Computed values

AgHgLiSe3SiTe [#1] by MS0 => theoretical band gap 0.85 eV
Pb3S2Se2Zn [#160] by TASK => hole effective mass (harmonic mean over directions) 0.514 m₀
CaPdF6 [Fm-3m], +3% biaxial strain in the (111) plane by LC-ωPBE => theoretical smallest direct gap 10.15 eV
Ni2Pt3Ru [#156] by PET-OMat-S (machine-learned potential) (remark: without LO-TO splitting) => highest phonon wavenumber at q = 0 (without LO–TO splitting) 255 cm^-1
FeB [Cmcm], +1.2% biaxial strain in the (001) plane by mBEEF => average volume per atom 8.1 Å^3/atom [expt.: unstrained FeB (Pnma): volume 8.23 Å³/atom (300 K, diffraction)]
Cu2In3La [#191] by MACE-MPA-0 (machine-learned potential) => lowest Γ-point phonon frequency excluding acoustic modes (imaginary reported as negative) -35.34 cm^-1
palmierite-type O8Sr3V2, -1.5% isotropic strain within the (10-10) plane by PET-MAD-S 1.6 (machine-learned potential) => energy difference ΔE with respect to the unstrained lattice 3.852 meV atom⁻¹, mean in-plane stress σ∥ (positive = tensile) -2.943 GPa
Ca2O8Sn3 [#12], -1% axial strain in the [010] direction by DFT-PBEsol => energy difference ΔE with respect to the unstrained lattice 0.747 meV atom⁻¹, σ (uniaxial, tension positive) -1.734 GPa
SnP3 [Pmm2] by DFT-r2SCAN => ΔHf 0.15 eV per atom
Au2Ti3Zr3 [#155] by HISS => DOS near EF (about ±0.2 eV) 0.596 states/eV per atom
SnTe3 [#123] by SevenNet-0 (machine-learned potential) => average volume per atom 32.5 Å^3/atom
KGaSe2 [C2/c], +2.4% biaxial strain in the (001) plane by DFT-r2SCAN => lowest Γ-point phonon frequency excluding acoustic modes (imaginary reported as negative) 24.50 cm^-1, ε∞ (isotropic average) 4.058, directionally averaged long-wavelength refractive index 2.014
Ca2HfVSb4 [P2/m] by DFT-r2SCAN => DOS near EF (about ±0.2 eV) 0.434 states/eV per atom, near-EF spin polarization 49.96 %, max. atomic spin moment ms 2.169 μB
AgRhTi [#15] by DFT-r2SCAN => average volume per atom 15.5 Å^3/atom
GaO2PS [#99] by DFT-PBEsol => theoretical smallest direct gap 1.533 eV
AsGaN3Sc3 [#156] by PET-OMAD-S (machine-learned potential) (remark: doubtful: it relaxed to a cell whose proportions differ from the given one's by over 8%) => ΔHf -1.09 eV per atom
Cs2TiTeO6 [Fm-3m] by mBEEF => onset of the high-absorption region (α ≥ 10/μm) 2.210 eV, power reflection coefficient at 589 nm 27.26 %, refractive index n (λ = 589 nm) 3.141, extinction coefficient at 589 nm 0.351, refractive index n (λ = 193 nm) 2.033, extinction coefficient at 193 nm 1.091
BeGeN2 [I-42d] by PET-OMat-S (machine-learned potential) => bulk modulus K 190 GPa
Co4Ge3Nb2SiTa2 [#121] by DFT-HSE06 => theoretical band gap 1.73 eV
O4SiSr2 [#139], at the lattice parameters of Ca2SiO4 by RS-DDH => theoretical smallest direct gap 6.914 eV
Cd2Hg2MgTe5 [#160], -1% isotropic strain within the (0001) plane by DFT-PBEsol (remark: without LO-TO splitting) => highest phonon wavenumber at q = 0 (without LO–TO splitting) 259 cm^-1
AsGaIn2N2 [#156] by PET-OMat-S (machine-learned potential) => modulus of rigidity (Hill average) 29.53 GPa, modulus of elasticity (Hill average) 79.32 GPa, c11 123.4 GPa, c12 62.53 GPa, c13 57.68 GPa, c33 159.5 GPa
NbSn2Te2 [#139] by rVV10 => ΔHf 0.06 eV per atom
CuMgSc [#189], at the lattice parameters of MgScRh by DFT-r2SCAN => room-temperature resistivity 36.1 uOhm cm